Formula & Symmetry & Case & Functional & Remark & Result & experimental value \\
\hline
NiAs-type palladium antimonide & - & +3% biaxial strain in the (0001) plane, other dimensions held & PET-OMAD-S (machine-learned potential) & - & strain energy per atom 25.24 meV/atom; average in-plane normal stress (+ tensile, − compressive) 6.207 GPa & - \\
YAlNAs & P3m1, trigonal & - & MACE-MPA-0 (machine-learned potential) & - & lowest zone-center optical phonon frequency (negative if imaginary) 99.95 cm⁻¹ & - \\
double perovskite Cs2AgInBr6 & Fm-3m & - & LDA & - & cell volume per atom 30.9 Å3/atom & - \\
Ni₃O & P6₃22, hexagonal & - & PBE & doubtful & E_form -0.05 eV/atom & - \\
bcc rubidium & - & at 2 GPa & PET-OMAD-S (machine-learned potential) & - & cell volume per atom 58.3 Å3/atom & Rb (Im-3m) at ambient pressure: volume = 87.10 Å³/atom (5 K, diffraction) \\
magnesium germanium nitride & P3m1, trigonal & -3% biaxial strain in the (0001) plane & PBEsol & - & C33 328.3 GPa; C44 45.00 GPa; strain energy per atom 23.49 meV/atom; average in-plane normal stress (+ tensile, − compressive) -10.81 GPa; νH 0.310; longitudinal sound speed in the polycrystalline material 7.625 km/s & - \\
Hf₂Ge & I4/mcm, tetragonal & - & PBEsol & - & bulk resistivity × MFP, c direction 10.03 10⁻¹⁶ Ω m² & - \\
AlRh & P3m1 & - & PBEsol & - & average DOS within approximately ±0.2 eV of the Fermi level 0.704 states/eV per atom; free-carrier plasma energy averaged over all directions 5.942 eV; ħω_p,ab 6.793 eV; ωp ∥ c 3.692 eV; orientation-averaged ρλ product 7.756 10⁻¹⁶ Ω m²; in-plane ρλ product 5.913 10⁻¹⁶ Ω m² & - \\
hexagonal close-packed osmium & - & - & PBEsol & - & theoretical density 22.75 g cm⁻³; average nearest-neighbour interatomic distance 2.669 Å; lattice parameter along the a axis 2.728 Å; cell length c 4.310 Å; ⟨dNN⟩ (Os site, 12-fold coordination) 2.698 Å & density = 22.48 g/cm³ (hcp, 298 K), a = 2.74, c = 4.33 Å (hexagonal) \\
zincblende aluminum phosphide & - & +1% biaxial strain in the (001) plane & GW (G₀W₀@PBE) & - & calculated band-gap energy 2.22 eV & unstrained AlP (sphalerite, F-43m): band gap = 2.5 eV (298 K) \\
ordered Ba₀.₅Sr₀.₅ & Pm3̄m, cubic & - & PBEsol & - & average DOS within approximately ±0.4 eV of the Fermi level 1.449 states/eV per atom; G_Hill 6.13 GPa; isotropic Young's modulus in the Voigt–Reuss–Hill (VRH) scheme 15.41 GPa; maximum zone-centre vibrational frequency of the computational cell 93.39 cm⁻¹; ΔE_mix vs. Im3̄m Ba and Im3̄m Sr 1.736 meV/atom; νH 0.257 & - \\
TiRuAgAl & I4̄m2, tetragonal & - & PBEsol & - & average DOS within approximately ±0.2 eV of the Fermi level 0.663 states/eV per atom; mean Fermi speed 3.440 10⁵ m/s; C11 195.3 GPa; C12 205.0 GPa; C13 129.4 GPa; C33 240.8 GPa & - \\